Formula	Space group	Case	lab value	Method	Result
Na$_{5}$Mo$_{2}$O$_{8}$(OH)·H$_{2}$O	P2$_{1}$/m, no. 11	-	-	r2SCAN	hole self-trapping energy 1.53 eV; depth of the self-trapped hole's level 3.45 eV; depth of the level of a hole self-trapped on O 3.45 eV
LaMn2AuTe2O12	P-1	(001) surface	-	r2SCAN+U	adsorption energy of H2O on a metal or metalloid ion -0.88 eV; adsorption energy of NH3 on a metal or metalloid ion -2.05 eV
Zn4PS2Br	Pmn21	-	-	HSE06	net moment 0.00 μB per atom
PbCs$_{2}$Te$_{2}$	P$\bar{1}$, no. 2	-	-	r2SCAN	density 4.49 g/cm³; energy above competing phases 39 meV/atom; cohesive energy 2.69 eV/atom
zinc silicon nitride	I$\bar{4}$2d, no. 122	-	-	r2SCAN	bulk modulus 217 GPa
AlFe$_{6}$Mn	Cmmm, no. 65	-	-	r2SCAN	bulk modulus 162 GPa
TiFeN$_{2}$	R3m, no. 160	-	-	r2SCAN	bulk modulus 250 GPa
Si$_{15}$C$_{17}$	P$\bar{4}$2m, no. 111	-	-	r2SCAN	energy of formation -0.18 eV per atom
AlCo$_{2}$Ho$_{2}$	Immm, no. 71	-	-	r2SCAN	shear modulus 33 GPa; Young's modulus 88 GPa
KBTeO$_{5}$	Pna2$_{1}$, no. 33	(210) face	-	r2SCAN	surface energy 0.94 J/m²
Ho4GaSbS9	Aea2	(001) surface	-	r2SCAN	surface energy 0.56 J/m²
CdAg$_{2}$SiS$_{4}$	I$\bar{4}$, no. 82	-	-	r2SCAN+rVV10	density 4.58 g/cm³; energy above competing phases 6 meV/atom; cohesive energy 3.64 eV/atom
Ga$_{2}$InNi$_{3}$	P6/mmm, no. 191	-	-	r2SCAN	energy of formation -0.34 eV per atom
B2 ScAl	Pm-3m	-	-	r2SCAN	energy of formation -0.47 eV per atom
thorium silicate	P2$_{1}$/c, no. 14	-	volume 12.38 Å³/atom (diffraction)	r2SCAN	volume 12.4 Å³ per atom
HfReSi	P-62m	(10-11) surface	-	r2SCAN	surface energy 3.02 J/m²